* CsSnI2Br [P4/mmm, no. 123], Pmmm atomic arrangement: DFT-PBEsol E − E(P4/mmm ordering) -0.002 meV per atom
* GeSiCSn [P3m1], -2% biaxial strain in the (0001) plane: DFT-PBEsol out-of-plane strain ε_⊥ for the (0001) orientation 0.641 %
* zinc-blende SiGe [F-43m], +1.6% biaxial strain in the (001) plane, other dimensions held: GFN1-xTB (tight binding) energy difference ΔE with respect to the unstrained lattice 6.047 meV per atom, ⟨σ_∥⟩ (tension positive) 2.490 GPa
* hexagonal diamond Si [P63/mmc]: rSCAN lowest zone-centre optic mode frequency (negative when imaginary) 110.8 cm^-1
* ordered Cs0.5Li0.5TaO3 [Fm-3m, no. 225]: DFT-PBEsol (remark: without LO-TO splitting) highest Γ-point phonon frequency 876 cm^-1
* Hf3SSe4Te [P3m1, no. 156]: DFT (LDA) (remark: doubtful: it includes the strain energy of another functional's geometry) formation energy from the elements -1.35 eV atom⁻¹
* ordered GaTe0.25Se0.625S0.125 [P3m1, no. 156], -1% uniaxial strain parallel to [11-20]: PBE+D3(BJ) average Poisson strain 0.225 %
* ordered Mg0.5Zn0.5O [Pmmn, no. 59], +3.6% uniaxial strain parallel to [001]: PET-OMAD-S (machine-learned potential) energy difference ΔE with respect to the unstrained lattice 8.897 meV per atom, uniaxial tensile stress (negative in compression) 7.948 GPa
* ordered W0.75Mo0.25S1.25Se0.75 [Pm, no. 6], pressurized to 8 GPa: rev-vdW-DF2 reciprocal of the direction-averaged inverse hole effective mass 0.621 mₑ
* laffittite (AgHgAsS3), +0.5% isotropic strain within the (001) plane: DFT-PBE maximum first-shell As–neighbour separation r_max 2.333 Å, out-of-plane strain ε_⊥ for the (001) orientation -0.440 %
* NaLaS2 (sodium lanthanum sulfide) [R-3m, no. 166], pressurized to 4.5 GPa: revPBE computed E_g^dir 2.793 eV
* ordered CsGeCl1.5Br1.5 [P-4m2, no. 115], pressurized to 2 GPa: DFT-HSE06 computed E_g^dir 0.990 eV
* ordered MnS0.5Te0.5 [P2_1/m, no. 11], -0.8% uniaxial strain parallel to [001]: DFT-PBE a 6.677 Å, b-axis length 3.828 Å, cell length c 6.670 Å, density ρ 5.584 g cm⁻³, avg. NN distance r_NN 2.625 Å, smallest first-neighbour distance of manganese 2.554 Å
* 4H-silicon carbide, pressurized to 10 GPa: MEAM (force field) volume 9.9 Å³/atom [measured: SiC (R3m) at ambient pressure: volume = 10.36 Å³/atom (diffraction)]
* PdO8ICl [R3, no. 146], lattice fixed to that of NiO8ICl: r2SCAN+rVV10 (remark: doubtful) density of states within about 0.4 eV of the Fermi energy 0.488 states/eV per atom
* Sc4GeO8 [C2/m, no. 12]: LAK computed E_g^dir 4.415 eV